Within PET-MAD-S 1.6 (machine-learned potential), C2 Si1 Ta1 (#186) is found to have a polycrystalline shear modulus in the Voigt-Reuss-Hill approximation of 107.8 GPa, a Hill Young's modulus E_H of 275.3 GPa, a C11 of 364.1 GPa, a C12 of 88.59 GPa, a C13 of 133.5 GPa and a C33 of 434.0 GPa. Within PET-MAD-S 1.6+D3(BJ) (machine-learned potential), LiHgP (F-43m) is found to have a polycrystalline shear modulus in the Voigt-Reuss-Hill approximation of 33.58 GPa, a Hill Young's modulus E_H of 84.82 GPa, a C11 of 92.14 GPa, a C12 of 43.31 GPa, a C44 of 41.58 GPa and a Poisson's ratio (Hill) of 0.263. As5 Ga7 N2 (#160) was studied in SevenNet-l3i5 (machine-learned potential), where its polycrystalline shear modulus in the Voigt-Reuss-Hill approximation equals 23.57 GPa, its Hill Young's modulus E_H equals 63.21 GPa, its C11 equals 95.17 GPa, its C12 equals 58.37 GPa, its C13 equals 38.07 GPa and its C33 equals 138.5 GPa. Within GGA-PBEsol, Ni1 O1 (#166) is found to have a polycrystalline shear modulus in the Voigt-Reuss-Hill approximation of 77.27 GPa, a Hill Young's modulus E_H of 207.9 GPa, a C11 of 325.0 GPa, a C12 of 166.1 GPa, a C13 of 186.7 GPa and a C33 of 288.9 GPa. In the lab, it shows a shear modulus of 90.77 GPa (298 K, Voigt-Reuss-Hill average of measured pseudocubic elastic constants) and a Young's modulus of 231.9 GPa (single crystal, 298 K, Voigt-Reuss-Hill average of measured pseudocubic elastic constants). Within PET-OMat-S (machine-learned potential), C1 N1 Ti1 W1 (#143) is found to have a polycrystalline shear modulus in the Voigt-Reuss-Hill approximation of 135.9 GPa, a Hill Young's modulus E_H of 345.8 GPa, a C11 of 408.0 GPa, a C12 of 201.0 GPa, a C13 of 124.8 GPa and a C33 of 569.7 GPa. Within MACE-MPA-0 (machine-learned potential), CsH2AsO4 (P21) is found to have a polycrystalline shear modulus in the Voigt-Reuss-Hill approximation of 6.27 GPa, a Hill Young's modulus E_H of 16.62 GPa, a Poisson's ratio (Hill) of 0.325, a polycrystalline longitudinal sound velocity of 2.695 km s⁻¹, a v_t (polycrystal) of 1.372 km s⁻¹ and a θ_D from the mean sound velocity of 177.8 K. Within PBE+D3(BJ), Pt1 S2 Se2 Ti1 (#10) (on the lattice of SnPtS2Se2) is found to have a polycrystalline shear modulus in the Voigt-Reuss-Hill approximation of 17.59 GPa and a Hill Young's modulus E_H of 42.59 GPa. Ge1 Ni1 Pd2 Pt2 (#47) was studied in SevenNet-l3i5 (machine-learned potential), where its polycrystalline shear modulus in the Voigt-Reuss-Hill approximation equals 22.54 GPa, its Hill Young's modulus E_H equals 64.56 GPa, its Poisson's ratio (Hill) equals 0.432, its polycrystalline longitudinal sound velocity equals 3.927 km s⁻¹, its v_t (polycrystal) equals 1.357 km s⁻¹ and its θ_D from the mean sound velocity equals 180.0 K.